Relaxed structures from a DFT study of Ag on Ba's site in BaTiO3 (P4mm)

They can include metastable forms and reference structures, such as a clean host or a free molecule. Learned potentials proposed many of the starting structures, and made any amorphous part.

A periodic cell (1 Ag, 11 Ba, 36 O and 12 Ti atoms, charge -1), relaxed in r2SCAN with forces of up to 0.19 eV/Å left:
60
Lattice="-3.972 -7.944 -4.1134 3.972 -7.944 4.1134 -7.944 3.972 4.1134" pbc="T T T"
Ti -5.936 -6.01 -2.193
O -1.985 -11.909 -2.016
O -3.969 -9.946 -1.986
O -5.965 -7.94 -1.982
O -1.966 -7.945 -1.98
O -7.935 -5.96 -2.009
O -3.969 -5.939 -1.987
O -1.985 -3.977 -2.013
Ba -3.981 -7.952 -0.025
Ba -7.958 -3.975 -0.037
Ba -3.975 -3.971 -0.015
O -1.981 -13.901 0.093
O -5.952 -9.923 0.134
O -1.989 -9.925 0.124
O -9.936 -5.951 0.092
O -5.951 -5.961 0.12
O -1.987 -5.96 0.124
O -5.953 -1.986 0.11
O -1.975 -1.981 0.09
Ti -9.985 -5.921 1.922
Ti -9.982 -2.019 1.923
Ti -1.966 -1.965 1.917
Ti -1.995 -9.951 1.964
Ti -5.981 -9.942 1.979
Ti -5.98 -5.959 1.96
Ti -1.994 -5.965 1.964
Ti -5.974 -1.98 1.956
O -5.956 -11.921 2.104
O -1.978 -11.916 2.108
O -7.942 -9.926 2.092
O -3.971 -9.932 2.12
O 0.004 -9.929 2.112
O -5.96 -7.945 2.13
O -1.981 -7.938 2.122
O 1.99 -7.941 2.096
O -7.94 -5.954 2.094
O -3.965 -5.958 2.115
O 0.005 -5.958 2.11
O -5.952 -3.974 2.119
O -1.975 -3.961 2.108
O -7.935 -1.991 2.095
O -3.955 -1.98 2.096
O -5.957 -0.006 2.121
Ba -7.965 -7.953 4.08
Ba -3.971 -7.941 4.09
Ba 0.018 -7.941 4.09
Ba -7.953 -3.974 4.091
Ba -3.963 -3.962 4.081
Ba 0 -3.973 4.092
Ba -7.962 0.009 4.08
Ba -3.969 -0.004 4.085
O -5.967 -9.935 4.21
O -5.962 -5.955 4.231
O -1.981 -5.956 4.238
O -5.959 -1.985 4.228
Ti -5.946 -5.948 6.087
Ti -1.995 -5.936 6.09
Ti -5.95 -1.996 6.089
O -3.968 -5.964 6.202
Ag -3.978 -3.985 7.935

A periodic cell (1 Ag, 11 Ba, 36 O and 12 Ti atoms, charge +1), relaxed in r2SCAN with forces of up to 0.23 eV/Å left:
60
Lattice="-3.972 -7.944 -4.1134 3.972 -7.944 4.1134 -7.944 3.972 4.1134" pbc="T T T"
Ti -5.866 -6.025 -2.206
O -1.965 -11.933 -1.995
O -3.954 -9.961 -1.987
O -1.937 -7.951 -1.994
O -5.965 -7.943 -1.985
O -7.953 -5.958 -1.99
O -3.954 -5.935 -1.999
O -1.96 -3.955 -2.01
Ba -3.961 -7.947 -0.055
Ba -0.022 -11.937 -0.014
Ba -7.931 -3.998 -0.016
Ba -3.981 -4.003 -0.025
Ba -0.027 -3.967 -0.013
O -2.019 -13.865 0.118
O -1.985 -9.927 0.136
O -9.884 -6.01 0.115
O -5.95 -5.983 0.13
O -1.976 -5.976 0.115
O -5.953 -1.984 0.118
O -2.016 -2.026 0.095
O -5.957 -9.951 0.196
Ti -2.026 -5.99 1.942
Ti -10.004 -5.908 1.905
Ti -9.953 -2.073 1.91
Ti -5.976 -2.011 1.948
Ti -1.952 -1.952 1.884
Ti -1.981 -9.962 1.961
Ti 1.917 -10.035 1.989
Ti -5.867 -9.851 2.018
Ti -6.017 -5.961 1.952
Ti 1.898 -5.874 1.995
O -1.969 -11.898 2.123
O -3.974 -9.941 2.132
O 0.023 -9.916 2.109
O -5.958 -7.961 2.143
O -1.971 -7.947 2.132
O -7.912 -5.968 2.119
O -3.946 -5.973 2.107
O 0.033 -5.982 2.119
O -5.946 -3.977 2.103
O -1.963 -3.981 2.106
O -7.921 -1.992 2.115
O -3.962 -1.983 2.097
O -5.968 0.006 2.129
O -5.984 -11.92 2.277
O -7.931 -9.972 2.27
O 2.038 -7.944 2.263
Ba -3.949 -3.959 3.911
Ba 0.03 -7.955 4.11
Ba -3.937 -7.923 4.111
Ba -7.949 -3.978 4.099
Ba -0.005 -3.965 4.106
Ba -3.943 -0.039 4.1
O -5.899 -9.896 4.231
O -5.926 -5.937 4.264
O -1.989 -5.934 4.286
O -5.93 -2.011 4.272
Ti -1.869 -6.048 6.119
O -3.969 -5.924 6.373
Ag -3.966 -3.978 6.904

A periodic cell (1 Ag, 11 Ba, 36 O and 12 Ti atoms, atomic moments summing to 0.9 μB), relaxed in r2SCAN with forces of up to 0.11 eV/Å left:
60
Lattice="-3.972 -7.944 -4.1134 3.972 -7.944 4.1134 -7.944 3.972 4.1134" pbc="T T T"
Ti -5.905 -6.021 -2.202
O -1.979 -11.922 -2.002
O -3.96 -9.948 -1.984
O -5.971 -7.936 -1.982
O -1.957 -7.941 -1.982
O -7.946 -5.959 -2.006
O -3.962 -5.934 -1.99
O -1.976 -3.962 -2.006
Ba -3.983 -7.941 -0.041
Ba -7.959 -3.984 -0.025
Ba -3.992 -3.983 -0.015
O -1.995 -13.886 0.106
O -1.992 -9.922 0.129
O -9.922 -5.965 0.104
O -5.954 -5.965 0.136
O -1.987 -5.963 0.123
O -5.954 -1.984 0.123
O -1.996 -2.001 0.098
O -5.955 -9.926 0.16
Ti -10.017 -5.899 1.911
Ti -9.985 -2.043 1.911
Ti -1.979 -1.961 1.906
Ti -2.004 -9.954 1.963
Ti -5.939 -9.898 1.991
Ti -6.015 -5.957 1.97
Ti -2.03 -5.967 1.96
Ti -5.988 -2.001 1.964
O -1.981 -11.902 2.111
O -3.97 -9.928 2.121
O 0.02 -9.924 2.108
O -5.955 -7.951 2.131
O -1.975 -7.94 2.124
O -7.925 -5.956 2.11
O -3.95 -5.96 2.12
O 0.03 -5.967 2.113
O -5.944 -3.969 2.122
O -1.97 -3.968 2.112
O -7.926 -1.987 2.105
O -3.951 -1.978 2.105
O -5.958 0.014 2.119
O -5.962 -11.911 2.172
O -7.934 -9.94 2.168
O 2.016 -7.946 2.176
Ba -7.96 -7.958 4.087
Ba 0.019 -7.951 4.087
Ba -3.969 -7.938 4.103
Ba -7.952 -3.97 4.095
Ba -3.966 -3.961 4.061
Ba -0.013 -3.967 4.093
Ba -7.963 0.013 4.084
Ba -3.975 -0.006 4.096
O -5.943 -9.921 4.22
O -5.948 -5.948 4.246
O -5.948 -1.991 4.245
O -1.983 -5.949 4.255
Ti -6.003 -6.014 6.091
Ti -1.934 -5.994 6.097
Ti -6.015 -1.93 6.092
O -3.965 -5.941 6.278
Ag -3.987 -3.982 7.396

A periodic cell (1 Ag, 25 Ba, 78 O and 26 Ti atoms, charge -1), relaxed in r2SCAN:
130
Lattice="11.9159 3.972 0 0 11.9159 -4.1134 3.972 0 12.3402" pbc="T T T"
Ti 5.935 9.932 -2.165
Ti 9.921 9.934 -2.164
Ti 1.932 9.969 -2.205
Ti 9.955 13.933 -2.206
O 1.978 7.95 -2.023
O 5.955 7.947 -2.006
O 3.969 9.936 -2.024
O 7.942 9.934 -2.011
O 11.913 9.932 -2.01
O 2 11.916 -1.991
O 5.957 11.917 -2.011
O 9.932 11.923 -2.024
O 7.948 13.907 -2.025
O 11.914 13.888 -1.991
Ba 3.963 3.969 -0.035
Ba 7.96 3.968 -0.037
Ba 7.942 7.946 -0.033
Ba 11.909 7.921 -0.041
Ba 3.955 7.954 -0.042
Ba 3.964 11.917 -0.036
Ba 7.947 11.925 -0.045
Ba 11.912 11.917 -0.034
O 1.973 1.978 0.085
O 5.954 1.984 0.101
O 1.98 5.962 0.104
O 5.952 5.961 0.106
O 9.932 5.951 0.086
O 1.979 9.936 0.122
O 5.953 9.933 0.114
O 9.928 9.935 0.106
O 9.931 13.906 0.119
Ti 1.935 1.943 1.906
Ti 5.946 1.983 1.942
Ti 1.981 5.941 1.945
Ti 9.96 5.91 1.907
Ti 5.962 5.957 1.947
Ti 9.927 9.912 1.949
Ti 1.979 9.928 1.957
Ti 5.951 9.93 1.958
Ti 9.925 13.897 1.953
O 3.97 1.981 2.087
O 1.98 3.969 2.087
O 5.954 3.974 2.101
O 9.912 3.975 2.124
O 3.972 5.958 2.1
O 7.947 5.956 2.088
O 11.915 5.975 2.121
O 1.984 7.943 2.106
O 5.956 7.945 2.104
O 9.931 7.943 2.09
O 3.973 9.932 2.108
O 7.943 9.93 2.104
O 11.915 9.931 2.102
O 5.956 11.917 2.107
O 9.928 11.915 2.107
O 11.915 13.904 2.111
Ba 3.96 3.961 4.068
Ba 7.937 3.969 4.077
Ba 11.911 3.971 4.07
Ba 3.966 7.944 4.08
Ba 7.944 7.938 4.076
Ba 11.911 7.939 4.078
Ba 3.968 11.916 4.095
Ba 7.937 11.914 4.084
Ba 11.918 11.918 4.085
O 1.978 1.982 4.235
O 5.953 1.985 4.225
O 5.956 5.958 4.222
O 9.93 5.953 4.234
O 5.957 9.926 4.23
O 9.928 9.925 4.225
O 13.899 9.924 4.222
O 9.927 13.9 4.227
O 13.899 13.903 4.232
Ti 5.949 1.985 6.07
Ti 5.948 5.965 6.067
Ti 9.923 5.953 6.068
Ti 13.894 5.954 6.071
Ti 5.93 9.95 6.084
Ti 9.917 9.927 6.069
Ti 13.894 9.931 6.066
Ti 9.922 13.899 6.07
Ti 13.913 13.922 6.084
O 3.972 1.985 6.22
O 7.941 1.986 6.219
O 5.954 3.972 6.219
O 9.927 3.972 6.226
O 13.9 3.973 6.228
O 3.969 5.957 6.216
O 7.941 5.957 6.22
O 11.914 5.957 6.225
O 5.953 7.941 6.223
O 9.928 7.944 6.223
O 13.9 7.945 6.221
O 3.969 9.924 6.198
O 7.943 9.929 6.221
O 11.914 9.927 6.217
O 5.958 11.913 6.199
O 9.928 11.914 6.219
O 13.9 11.914 6.22
O 11.914 13.903 6.221
Ag 3.963 11.908 7.981
Ba 3.967 3.97 8.199
Ba 7.933 3.966 8.205
Ba 11.914 3.971 8.201
Ba 7.935 7.946 8.197
Ba 11.915 7.939 8.203
Ba 3.964 7.967 8.189
Ba 7.912 11.916 8.187
Ba 11.915 11.919 8.196
O 5.954 1.986 8.343
O 5.952 5.957 8.334
O 9.926 5.96 8.342
O 13.898 5.96 8.347
O 5.945 9.936 8.313
O 9.928 9.932 8.333
O 13.899 9.928 8.332
O 13.907 13.911 8.312
Ti 5.927 1.967 10.198
Ti 13.914 5.94 10.2
Ti 5.945 5.967 10.177
Ti 9.927 5.958 10.184
O 3.97 1.991 10.314
O 7.943 1.982 10.334
O 5.952 3.974 10.334
O 9.928 3.974 10.335
O 13.896 3.974 10.316
O 7.942 5.962 10.331
O 11.914 5.958 10.338
O 13.9 7.948 10.336

A periodic cell (1 Ag, 25 Ba, 78 O and 26 Ti atoms, charge +1), relaxed in r2SCAN:
130
Lattice="11.9159 3.972 0 0 11.9159 -4.1134 3.972 0 12.3402" pbc="T T T"
Ti 1.917 10.001 -2.205
Ti 9.909 9.997 -2.15
Ti 9.965 13.97 -2.213
Ti 5.921 9.924 -2.146
O 0.016 5.936 -1.996
O 1.988 7.918 -2.002
O 5.971 7.921 -1.992
O 3.995 9.919 -2.001
O 7.971 9.908 -2.001
O 2.015 11.91 -1.988
O 5.976 11.902 -1.998
O 9.945 11.892 -2.006
O 7.955 13.899 -2.005
O 11.92 13.867 -1.989
Ba 3.992 3.979 0.011
Ba 7.956 3.97 0.004
Ba 3.966 7.944 -0.023
Ba 11.92 7.931 0
Ba 7.939 7.952 -0.005
Ba 3.974 11.908 -0.045
Ba 7.96 11.921 -0.035
Ba 11.912 11.91 -0.015
O 2.032 2.018 0.111
O 5.965 1.979 0.111
O 1.992 5.953 0.111
O 5.965 5.957 0.117
O 9.9 5.991 0.11
O 1.979 9.925 0.115
O 5.97 9.924 0.111
O 9.935 9.927 0.113
O 9.942 13.906 0.133
Ti 1.946 1.936 1.905
Ti 9.991 5.907 1.902
Ti 1.975 9.892 1.936
Ti 5.975 9.902 1.943
Ti 5.959 1.975 1.955
Ti 2.002 5.918 1.952
Ti 5.994 5.943 1.96
Ti 9.943 9.898 1.952
Ti 9.938 13.883 1.954
O 3.988 1.975 2.109
O 1.989 3.984 2.109
O 5.961 3.971 2.112
O 9.914 3.972 2.121
O 3.971 5.965 2.114
O 7.94 5.953 2.111
O 11.923 5.982 2.123
O 1.988 7.958 2.116
O 5.967 7.95 2.117
O 9.939 7.956 2.109
O 3.982 9.928 2.095
O 7.944 9.931 2.115
O 11.919 9.938 2.112
O 5.97 11.923 2.097
O 9.928 11.927 2.116
O 11.924 13.905 2.124
Ba 3.976 11.909 3.903
Ba 3.972 3.946 4.064
Ba 7.959 3.962 4.08
Ba 11.914 3.966 4.07
Ba 3.981 7.924 4.068
Ba 7.979 7.915 4.065
Ba 11.918 7.934 4.079
Ba 7.96 11.902 4.072
Ba 11.916 11.891 4.066
O 1.98 1.983 4.236
O 5.971 1.986 4.226
O 5.961 5.95 4.241
O 9.938 9.929 4.245
O 13.909 9.923 4.249
O 9.943 5.95 4.25
O 5.947 9.944 4.268
O 9.935 13.896 4.252
O 13.926 13.916 4.279
Ti 5.974 1.967 6.053
Ti 5.97 5.901 6.074
Ti 9.938 5.94 6.075
Ti 13.891 5.931 6.055
Ti 6.06 9.831 6.101
Ti 9.987 9.918 6.08
Ti 13.932 9.868 6.082
Ti 13.825 13.8 6.108
Ti 9.934 13.891 6.084
O 3.98 1.997 6.213
O 7.94 1.997 6.233
O 5.961 3.978 6.231
O 9.939 3.981 6.239
O 13.9 3.981 6.213
O 3.974 5.957 6.234
O 7.94 5.967 6.229
O 11.926 5.969 6.238
O 5.946 7.956 6.226
O 9.929 7.957 6.234
O 13.905 7.953 6.236
O 7.934 9.947 6.225
O 11.919 9.94 6.23
O 9.938 11.921 6.237
O 13.922 11.928 6.23
O 11.93 13.91 6.226
O 3.975 9.954 6.365
O 5.931 11.904 6.373
Ag 3.978 11.905 6.89
Ba 3.973 3.971 8.207
Ba 7.957 3.98 8.191
Ba 11.914 3.972 8.192
Ba 7.96 7.929 8.224
Ba 11.904 7.946 8.208
Ba 3.972 7.958 8.222
Ba 7.938 11.909 8.233
Ba 11.898 11.9 8.236
O 5.998 9.886 8.342
O 9.932 9.919 8.347
O 13.908 9.924 8.344
O 13.867 13.86 8.333
O 5.946 1.959 8.391
O 9.934 5.948 8.363
O 13.929 5.928 8.389
O 5.961 5.951 8.352
Ti 6.042 2.079 10.226
Ti 5.921 6.028 10.196
Ti 9.875 5.951 10.204
Ti 13.811 6.046 10.225
O 7.941 1.959 10.342
O 5.952 3.937 10.345
O 7.956 5.934 10.345
O 11.937 5.924 10.343
O 13.928 7.91 10.342
O 9.931 3.951 10.352
O 3.984 1.941 10.486
O 13.942 3.959 10.49

A periodic cell (1 Ag, 25 Ba, 78 O and 26 Ti atoms, atomic moments summing to 0.9 μB), relaxed in r2SCAN:
130
Lattice="11.9159 3.972 0 0 11.9159 -4.1134 3.972 0 12.3402" pbc="T T T"
Ti 5.915 9.929 -2.16
Ti 1.91 9.985 -2.208
Ti 9.905 9.971 -2.161
Ti 9.951 13.951 -2.213
O 1.978 7.932 -2.015
O 5.958 7.933 -2.003
O 3.977 9.925 -2.017
O 7.951 9.919 -2.01
O 11.916 9.915 -2.007
O 2.002 11.911 -1.986
O 5.962 11.908 -2.007
O 9.935 11.906 -2.02
O 7.95 13.899 -2.022
O 11.912 13.875 -1.989
Ba 3.968 3.969 -0.017
Ba 7.954 3.967 -0.026
Ba 3.954 7.95 -0.034
Ba 7.936 7.946 -0.025
Ba 11.909 7.923 -0.03
Ba 3.963 11.911 -0.038
Ba 7.946 11.922 -0.041
Ba 11.908 11.914 -0.025
O 1.988 1.983 0.094
O 5.954 1.978 0.101
O 1.98 5.955 0.102
O 5.952 5.955 0.105
O 9.921 5.96 0.092
O 1.977 9.932 0.122
O 5.953 9.929 0.111
O 9.927 9.93 0.104
O 9.93 13.904 0.122
Ti 1.93 1.933 1.901
Ti 5.941 1.977 1.944
Ti 1.986 5.926 1.944
Ti 5.974 5.948 1.946
Ti 9.971 5.9 1.899
Ti 5.952 9.918 1.95
Ti 9.929 9.898 1.943
Ti 9.926 13.886 1.95
Ti 1.976 9.911 1.952
O 3.974 1.974 2.092
O 1.979 3.97 2.093
O 5.952 3.968 2.103
O 9.909 3.971 2.121
O 3.967 5.955 2.101
O 7.94 5.951 2.092
O 11.914 5.975 2.122
O 1.982 7.945 2.108
O 5.957 7.941 2.106
O 9.931 7.947 2.094
O 3.973 9.93 2.108
O 7.941 9.928 2.106
O 11.913 9.93 2.103
O 5.954 11.915 2.108
O 9.925 11.918 2.107
O 11.914 13.904 2.115
Ba 3.958 3.948 4.061
Ba 7.941 3.961 4.075
Ba 11.906 3.966 4.07
Ba 3.969 7.925 4.066
Ba 7.959 7.919 4.065
Ba 11.912 7.93 4.074
Ba 3.966 11.907 4.061
Ba 7.95 11.907 4.069
Ba 11.911 11.9 4.068
O 1.976 1.976 4.24
O 5.953 1.98 4.227
O 5.954 5.949 4.227
O 9.931 5.948 4.24
O 5.954 9.926 4.237
O 9.929 9.922 4.233
O 13.898 9.919 4.231
O 9.926 13.896 4.237
O 13.903 13.9 4.245
Ti 5.951 1.968 6.064
Ti 5.956 5.927 6.065
Ti 9.926 5.942 6.068
Ti 13.892 5.934 6.067
Ti 5.999 9.886 6.077
Ti 9.95 9.918 6.071
Ti 13.906 9.892 6.069
Ti 9.919 13.893 6.072
Ti 13.865 13.851 6.085
O 3.971 1.986 6.222
O 7.936 1.989 6.223
O 5.951 3.974 6.222
O 9.926 3.974 6.231
O 13.898 3.973 6.228
O 3.968 5.956 6.218
O 7.934 5.96 6.221
O 11.914 5.96 6.231
O 5.946 7.95 6.217
O 9.925 7.948 6.225
O 13.897 7.948 6.226
O 7.934 9.931 6.217
O 11.914 9.931 6.219
O 9.928 11.913 6.222
O 13.905 11.92 6.22
O 11.921 13.9 6.218
O 3.971 9.938 6.257
O 5.947 11.906 6.255
Ag 3.959 11.899 7.411
Ba 3.965 3.975 8.196
Ba 7.938 3.97 8.194
Ba 11.904 3.966 8.193
Ba 7.938 7.937 8.204
Ba 11.902 7.944 8.202
Ba 3.967 7.961 8.195
Ba 7.917 11.909 8.201
Ba 11.9 11.905 8.211
O 5.95 5.952 8.342
O 5.958 9.919 8.326
O 9.924 9.924 8.337
O 13.898 9.925 8.335
O 13.891 13.889 8.318
O 5.949 1.974 8.355
O 13.903 5.946 8.357
O 9.923 5.952 8.35
Ti 5.978 2.021 10.198
Ti 5.925 6.001 10.185
Ti 9.892 5.953 10.192
Ti 13.857 6 10.201
O 7.937 1.971 10.333
O 5.95 3.949 10.334
O 9.925 3.961 10.339
O 7.942 5.946 10.335
O 11.923 5.939 10.334
O 13.907 7.923 10.333
O 3.972 1.963 10.371
O 13.917 3.962 10.383

The host's own cell (1 Ba, 3 O and 1 Ti atoms), relaxed in HSE06 with the lattice held:
5
Lattice="3.972 0 0 0 3.972 0 0 0 4.1134" pbc="T T T"
O 1.986 1.986 0.143
Ti 1.986 1.986 1.936
O 1.986 0 2.115
O 0 1.986 2.115
Ba 0 0 4.069

A periodic cell (1 Ag, 11 Ba, 36 O and 12 Ti atoms, charge +1), relaxed in HSE06 with forces of up to 0.14 eV/Å left:
60
Lattice="-3.972 -7.944 -4.1134 3.972 -7.944 4.1134 -7.944 3.972 4.1134" pbc="T T T"
Ti -5.861 -6.037 -2.216
O -1.967 -11.941 -1.984
O -3.949 -9.963 -1.983
O -1.933 -7.951 -1.988
O -5.971 -7.942 -1.98
O -7.958 -5.96 -1.979
O -3.953 -5.93 -1.986
O -1.964 -3.947 -2
Ba -3.966 -7.947 -0.066
Ba -0.026 -11.942 -0.023
Ba -7.94 -3.997 -0.028
Ba -3.985 -3.999 -0.024
O -9.877 -6.02 0.147
O -1.977 -5.981 0.135
O -5.955 -1.98 0.145
O -2.023 -2.032 0.12
O -2.027 -13.86 0.152
O -5.958 -9.947 0.23
O -1.987 -9.926 0.165
O -5.954 -5.984 0.161
Ti -1.982 -9.969 1.947
Ti -6.03 -5.958 1.942
Ti -2.036 -5.997 1.92
Ti -10.017 -5.902 1.893
Ti -9.956 -2.074 1.897
Ti -5.986 -2.012 1.929
Ti -1.959 -1.958 1.866
Ti -5.858 -9.84 2.006
Ti 1.887 -5.863 1.983
O -1.966 -11.883 2.132
O -3.973 -9.94 2.139
O 0.027 -9.916 2.114
O -1.968 -7.94 2.132
O -7.895 -5.967 2.13
O -3.934 -5.976 2.108
O 0.038 -5.982 2.122
O -5.947 -3.975 2.099
O -1.951 -3.981 2.102
O -7.909 -1.994 2.121
O -3.957 -1.973 2.103
O -5.965 0.009 2.131
O -5.957 -7.963 2.151
O -5.983 -11.919 2.286
O -7.926 -9.975 2.281
O 2.042 -7.946 2.272
Ba -3.944 -3.96 3.832
Ba 0.027 -7.957 4.088
Ba -3.938 -7.922 4.093
Ba -7.944 -3.977 4.078
Ba -0.012 -3.969 4.087
Ba -7.972 0.001 4.081
Ba -3.953 -0.037 4.084
O -5.889 -9.887 4.263
O -5.924 -5.938 4.295
O -1.986 -5.938 4.318
O -5.927 -2.01 4.303
Ti -6.035 -6.069 6.088
Ti -1.86 -6.056 6.107
O -3.967 -5.922 6.382
Ag -3.962 -3.978 6.792

A periodic cell (1 Ag, 11 Ba, 36 O and 12 Ti atoms, charge -1), relaxed in HSE06 with forces of up to 0.11 eV/Å left:
60
Lattice="-3.972 -7.944 -4.1134 3.972 -7.944 4.1134 -7.944 3.972 4.1134" pbc="T T T"
Ti -5.94 -6.009 -2.208
O -1.985 -11.911 -2.006
O -3.965 -9.948 -1.976
O -5.972 -7.936 -1.975
O -1.962 -7.946 -1.97
O -7.935 -5.961 -2.005
O -3.966 -5.938 -1.976
O -1.984 -3.977 -2.005
Ba -7.964 -3.98 -0.053
Ba -3.98 -7.95 -0.038
Ba -3.976 -3.973 -0.036
O -1.991 -13.895 0.124
O -9.927 -5.961 0.119
O -1.985 -5.962 0.15
O -5.954 -1.986 0.139
O -1.986 -1.99 0.121
O -5.95 -9.92 0.163
O -1.987 -9.924 0.154
O -5.95 -5.961 0.153
Ti -1.995 -9.951 1.947
Ti -5.986 -5.958 1.946
Ti -1.997 -5.965 1.942
Ti -9.99 -5.923 1.901
Ti -9.989 -2.023 1.903
Ti -5.981 -1.98 1.938
Ti -1.972 -1.965 1.901
Ti -5.987 -9.942 1.961
O -5.941 -11.92 2.091
O -1.976 -11.908 2.112
O -7.938 -9.916 2.085
O -3.963 -9.932 2.127
O 0.009 -9.927 2.121
O -5.953 -7.941 2.133
O -1.979 -7.934 2.126
O 1.978 -7.942 2.091
O -7.931 -5.952 2.103
O -3.958 -5.956 2.122
O 0.01 -5.96 2.118
O -5.946 -3.971 2.121
O -1.972 -3.96 2.11
O -7.928 -1.995 2.099
O -3.953 -1.98 2.102
O -5.955 -0.006 2.122
Ba -7.958 -7.951 4.061
Ba -3.976 -7.941 4.077
Ba 0.01 -7.943 4.069
Ba -7.948 -3.973 4.07
Ba -3.968 -3.962 4.067
Ba -0.001 -3.973 4.071
Ba -7.955 0.005 4.056
Ba -3.981 -0.002 4.074
O -5.956 -9.928 4.238
O -5.961 -5.954 4.259
O -1.981 -5.955 4.26
O -5.957 -1.987 4.256
Ti -5.951 -5.952 6.065
Ti -2.004 -5.937 6.065
Ti -5.955 -1.997 6.064
O -3.967 -5.976 6.194
Ag -3.98 -3.983 7.926

A periodic cell (1 Ag, 11 Ba, 36 O and 12 Ti atoms, net moment 1 μB), relaxed in HSE06 with forces of up to 0.14 eV/Å left:
60
Lattice="-3.972 -7.944 -4.1134 3.972 -7.944 4.1134 -7.944 3.972 4.1134" pbc="T T T"
Ti -5.913 -6.03 -2.205
O -1.983 -11.924 -1.99
O -3.953 -9.952 -1.964
O -5.978 -7.928 -1.96
O -1.949 -7.941 -1.961
O -7.949 -5.964 -1.985
O -3.963 -5.931 -1.968
O -1.984 -3.958 -1.996
Ba -3.983 -7.944 -0.042
Ba -7.96 -3.986 -0.037
Ba -3.995 -3.984 -0.019
O -2.009 -13.88 0.144
O -9.911 -5.981 0.14
O -2.012 -2.011 0.131
O -5.95 -9.923 0.198
O -1.99 -9.922 0.166
O -5.953 -5.964 0.173
O -1.99 -5.964 0.155
O -5.954 -1.983 0.157
Ti -2.038 -5.975 1.946
Ti -10.029 -5.906 1.905
Ti -10 -2.055 1.908
Ti -1.994 -1.968 1.899
Ti -1.996 -9.962 1.954
Ti -5.921 -9.885 1.982
Ti -6.023 -5.949 1.96
Ti -6.002 -1.998 1.951
O -1.977 -11.888 2.127
O -3.969 -9.923 2.141
O 0.016 -9.925 2.122
O -1.972 -7.932 2.139
O -7.905 -5.953 2.125
O -3.938 -5.956 2.135
O 0.034 -5.96 2.126
O -5.939 -3.969 2.133
O -1.967 -3.963 2.124
O -7.912 -1.99 2.119
O -3.943 -1.978 2.12
O -5.951 0.01 2.134
O -5.938 -11.916 2.172
O -7.932 -9.927 2.175
O -5.947 -7.952 2.151
O 1.997 -7.942 2.176
Ba -3.962 -3.959 4.014
Ba -7.972 -7.964 4.074
Ba 0.018 -7.952 4.078
Ba -3.962 -7.937 4.092
Ba -7.957 -3.971 4.085
Ba -0.008 -3.968 4.089
Ba -7.976 0.011 4.071
Ba -3.973 -0.009 4.089
O -5.932 -9.913 4.26
O -5.95 -5.952 4.279
O -1.978 -5.951 4.289
O -5.949 -1.988 4.279
Ti -6.008 -6.031 6.074
Ti -1.926 -6.003 6.082
Ti -6.027 -1.924 6.077
O -3.966 -5.966 6.277
Ag -3.984 -3.977 7.223

The host's own cell (1 Ba, 3 O and 1 Ti atoms), relaxed in DD-RSH-CAM with the lattice held:
5
Lattice="3.972 0 0 0 3.972 0 0 0 4.1134" pbc="T T T"
O 1.986 1.986 0.152
Ti 1.986 1.986 1.935
O 1.986 0 2.113
O 0 1.986 2.113
Ba 0 0 4.066

A periodic cell (1 Ag, 11 Ba, 36 O and 12 Ti atoms, charge +1), relaxed in DD-RSH-CAM with forces of up to 0.13 eV/Å left:
60
Lattice="-3.972 -7.944 -4.1134 3.972 -7.944 4.1134 -7.944 3.972 4.1134" pbc="T T T"
Ti -5.864 -6.041 -2.222
O -1.97 -11.942 -1.978
O -3.951 -9.96 -1.987
O -1.936 -7.953 -1.99
O -5.97 -7.943 -1.985
O -7.959 -5.964 -1.975
O -3.955 -5.937 -1.993
O -1.966 -3.946 -1.998
Ba -3.966 -7.95 -0.069
Ba -7.938 -3.997 -0.022
Ba -3.992 -4.002 -0.039
O -9.874 -6.024 0.15
O -1.978 -5.984 0.138
O -5.955 -1.977 0.149
O -2.027 -2.036 0.112
O -2.031 -13.855 0.155
O -1.991 -9.926 0.176
O -5.952 -5.989 0.169
O -5.956 -9.945 0.252
Ti -1.957 -1.955 1.848
Ti -1.983 -9.969 1.948
Ti -6.032 -5.96 1.939
Ti -2.03 -5.999 1.912
Ti -10.022 -5.903 1.886
Ti -9.961 -2.077 1.891
Ti -5.989 -2.01 1.921
Ti 1.906 -10.041 1.974
Ti -5.858 -9.839 2.018
Ti 1.886 -5.862 1.983
O -1.971 -11.882 2.126
O -3.972 -9.935 2.145
O 0.026 -9.918 2.113
O -1.968 -7.935 2.132
O -7.892 -5.966 2.128
O -3.927 -5.971 2.104
O 0.039 -5.979 2.123
O -5.94 -3.974 2.096
O -1.958 -3.977 2.094
O -7.906 -1.994 2.122
O -3.952 -1.979 2.096
O -5.962 0.007 2.131
O -5.951 -7.96 2.154
O -5.991 -11.92 2.289
O -7.926 -9.983 2.285
O 2.051 -7.944 2.272
Ba -3.941 -3.958 3.822
Ba -7.964 -7.967 4.091
Ba 0.03 -7.955 4.086
Ba -3.941 -7.914 4.101
Ba -7.936 -3.981 4.077
Ba -0.024 -3.965 4.084
Ba -7.966 0.002 4.085
Ba -3.953 -0.045 4.086
O -5.886 -9.886 4.266
O -5.923 -5.937 4.304
O -1.986 -5.938 4.336
O -5.925 -2.01 4.315
Ti -1.861 -6.057 6.113
O -3.969 -5.914 6.382
Ag -3.963 -3.979 6.772
